Calculated properties

## Ba(IO3)2·H2O (P-1)
r²SCAN+rVV10 results
volume per atom: 14.5 Å^3/atom
experiment: volume 14.71 Å³/atom (diffraction)

## BaNa3O12Ta4 (#204)
r²SCAN results
volume per atom: 12.4 Å^3/atom

## CoSi3 (#204)
r²SCAN results
volume per atom: 16.1 Å^3/atom

## Be3N10Si5Zn2 (#33)
HSE06 results
volume per atom: 9.1 Å^3/atom

## O6PbRa2Ti (#38)
r²SCAN results
volume per atom: 15.2 Å^3/atom

## Ag2BaCu2Se4Tl (#35)
r²SCAN results
volume per atom: 23.1 Å^3/atom

## CaLiN (#198), spin polarization neglected
r²SCAN results
volume per atom: 13.8 Å^3/atom

## Hf6N5 (C2/m)
r²SCAN results
volume per atom: 12.6 Å^3/atom

## Cs4In4O7 (#5)
r²SCAN+rVV10 results
volume per atom: 21.4 Å^3/atom

## Cs2SnI6 (Fm-3m)
r²SCAN+rVV10 results
volume per atom: 43.5 Å^3/atom
experiment: volume 43.67 Å³/atom (293 K, diffraction)

## Pd2Te3 (P63/mmc)
rev-vdW-DF2 results
volume per atom: 23.5 Å^3/atom

## Nb3O8V3 (#4)
r²SCAN+U results
volume per atom: 11.3 Å^3/atom

## Ca4SnTe5 (#12)
r²SCAN+rVV10 results
volume per atom: 32.1 Å^3/atom

## As7Ge7P24 (#2)
r²SCAN+rVV10 results
volume per atom: 21.7 Å^3/atom

## Hf2Mo3Si (#166)
r²SCAN results
volume per atom: 17.2 Å^3/atom

## F3N (#160)
r²SCAN results
volume per atom: 15.2 Å^3/atom